Simulation summary

Crystal  Space group  System  Functional  Remark  Result  experiment
As3 B5 In1 P3  Cm  -  r2SCAN+SOC  -  electronic density of states near the Fermi level (within about 0.4 eV) 0.109 states/eV per atom  -
Mo1 N4 Ta1 W2  P6̄m2  (112̄0) face, t_film = 7.1 Å  PBEsol  -  surface energy per unit area 2.8 J m⁻²  -
F1 H5 Rb2 Si1  I4mm  -  LDA  -  harmonic mean of the directional hole effective masses 1.396 m_0  -
Ge4 Ni1 Ru1  Fmmm  point defect V_Ge (q = 0), 24-atom supercell, elemental reference states  r²SCAN  -  formation enthalpy 1.0 eV  -
Cs2La2Bi2S  I4/mmm  -  PBEsol  doubtful: it relaxed to a cell whose proportions differ from the given one's by over 8%  cell volume per atom 42 A^3/atom  -
Y166 (YMn₆Sn₆)  P6/mmm  point defect Fe_Mn, 1 in every 18 substituted  r²SCAN  -  electronic density of states near the Fermi level (within about 0.4 eV) 0.623 states/eV per atom; spin polarisation in the vicinity of the Fermi level -40.27 %; total magnetization of the cell 61.22 μ_B; maximum spin magnetic moment on a single atom 3.815 μ_B  -
sillimanite (Al₂SiO₅)  -  point defect Pt_Al (6-fold site), 1 in every 8 substituted  HSE06  -  cell length a 7.855 Å; lattice constant b 5.821 Å; c lattice constant 7.571 Å; ⟨d⟩ from the doped site to its 6 NNs 2.093 Å; ΔV_atom/V_atom 4.107 %  -
AgZn2BO4  I-42m  -  HSE03  -  theoretical smallest direct gap 2.824 eV  -
Ni12 P7 Y2  P6̄  point defect Cl_P (3-fold site), 1 in every 14 substituted  HSE06  -  electronic density of states near the Fermi level (within about 0.4 eV) 0.375 states/eV per atom  -
TiAl3-type Pd3In  I4/mmm  Rh substituting for Pd (site 2 of 2), 1 in 24  PBEsol  -  substitutional energy 0.8 eV  -
Ag1 Rh1 Sr4  C2/c  (010) face, t_film = 14.4 Å  HSE06  -  theoretical electronic band gap 0.0 eV  -
Mo1 S2 Se2 Ta1  P2/m  two-dimensional crystal, 2 monolayers  LDA  -  WF 5.7 eV  -
Ga6 In1 P7  R3m  point defect V_Ga (q = 0) (site 6 of 6), 42-atom supercell, elemental reference states  BLYP+D3(BJ)  doubtful: it includes the strain energy of another functional's geometry  formation enthalpy 4.3 eV  -
Ag1 Au1 Zr4  P4/mmm  (110) face, t_film = 6.9 Å  r²SCAN  -  electronic density of states near the Fermi level (within about 0.2 eV) 1.460 states/eV per atom  -
IrO2  P42/mnm  Li substituting for Ir, 1 in 8  rMS-RPBEl  -  electronic density of states near the Fermi level (within about 0.4 eV) 0.459 states/eV per atom  -
YbPdZn  -  (001) film, about 8 Å thick  PBEsol  -  cell length a 4.220 Å; lattice constant b 6.849 Å; average nearest-neighbor distance 2.645 Å; out-of-plane distance between the outermost atoms 6.687 Å  -
Cu1 Ga1 Ni1 Rh1  F4̄3m  -  PBEsol  -  E_form -0.3 eV atom⁻¹  -
Mg2 P1 Ru2  P4/mbm  -  PBEsol  -  elastic tensor component C33 189.3 GPa; elastic tensor component C44 46.03 GPa; Voigt-Reuss-Hill Poisson ratio ν_VRH 0.309; isotropic aggregate V_P 6.137 km s⁻¹; v_t (polycrystal) 3.227 km s⁻¹; Debye temperature (elastic) 430.7 K  -
Sc4Rh2Ga  R-3m  -  PBEsol  -  bulk elastic modulus 106 GPa  -
Co3 Ti2 Y1  P4/mmm  (110) face, t_film = 6.3 Å  vdW-DF-C09  doubtful: it includes the strain energy of another functional's geometry  surface energy per unit area 2.1 J m⁻²  -
Pd10SeS  P-1  -  PET-OMat-S (machine-learned potential)  doubtful: the cell and its end members may not have kept one structure  mixing energy relative to Pd₅Se and Pd₅S in the C2/m structure 1.202 meV atom⁻¹  -
HfTiZr4Ga4  P4/m  -  r²SCAN  -  isotropic aggregate V_P 5.477 km s⁻¹; v_t (polycrystal) 3.217 km s⁻¹; Debye temperature (elastic) 395.2 K  -
Cu2 Ni3 Ti1  Imm2  -  PBEsol  -  bulk elastic modulus 194 GPa  -
LiGaS2  Cm  -  HSE06  -  theoretical electronic band gap 2.2 eV  LiGaS2 (Pna21): band gap 3.93 eV (300 K, optical absorption)